Simulation summary

trigonal Se (P3121) by PET-OMat-S (machine-learned potential) → bulk elastic modulus 8 GPa [experimental value: bulk modulus = 9.1 GPa (hexagonal, 298 K)]
delta2-molybdenum mononitride, biaxially strained by +1.5% in the (0001) plane by SevenNet-0 (machine-learned potential) → volume 10.4 Å³/atom [experimental value: unstrained MoN (P63mc): volume = 10.01 Å³/atom (diffraction)]
HfZr2VN4 (Pmm2), no spin by PBEsol (remark: doubtful: it includes the strain energy of another functional's geometry) → energy relative to the solution obtained from ferromagnetic initial spins 20.46 meV per V atom
WTiO₅ (#107), cell parameters taken from SnWO₅ by PBE → theoretical energy band gap 0.68 eV
anti-Ruddlesden-Popper Sr4Sb2O (I4/mmm), +4.5% shear strain between [100] and [001] by HSE06@PBE → theoretical direct gap E_g,dir 1.752 eV
B4P2AsSb (R3m) by PBE → enthalpy of formation -0.01 eV atom⁻¹
sodium yttrium oxide (#166) by MACE-MPA-0 (machine-learned potential) → volume 14.3 Å³/atom [experimental value: NaYO2 (C2/c): volume = 13.62 Å³/atom (diffraction)]
AlGaSb₂ (#160), biaxially strained by -2.4% in the (0001) plane by PBEsol → a-axis length 4.239 angstrom, lattice parameter c 21.55 angstrom, ρ 5.053 g/cc, average distance from each atom to its closest neighbor 2.621 angstrom, min. Al–1NN distance 2.626 angstrom, largest Al–ligand distance in the first coordination shell 2.668 angstrom
In₂Ag₃Au₃ (#187) by PET-OMat-S (machine-learned potential) → volume 18.9 Å³/atom
Ru₃Ta (#221) by r²SCAN → ρ 13.79 g/cc, average distance from each atom to its closest neighbor 2.742 angstrom, a-axis length 3.877 angstrom, mean distance d_avg of the 12 nearest atoms from the Ru site 2.742 angstrom
SnAl₂MgO₆ (#155), pressure: 4 GPa by LDA → theoretical direct gap E_g,dir 1.737 eV
AlInSc₂N₄ (#166), uniaxial strain ε = -1% along [0001] by PET-OMat-S (machine-learned potential) → volume 11.1 Å³/atom
Co₃TaTi₂ (#8), uniaxial strain ε = -1.6% along [001] by PBEsol → volume 13.1 Å³/atom
Be₂KBO₃Cl₂ (#155) by SevenNet-l3i5 (machine-learned potential) → volume 16.9 Å³/atom
Hf₃SnPb₂O₉ (#123) by PBEsol → enthalpy of formation -2.56 eV atom⁻¹
Sr2PbZrO6 (Fm-3m), at 2.5 GPa by SCAN → volume 14.5 Å³/atom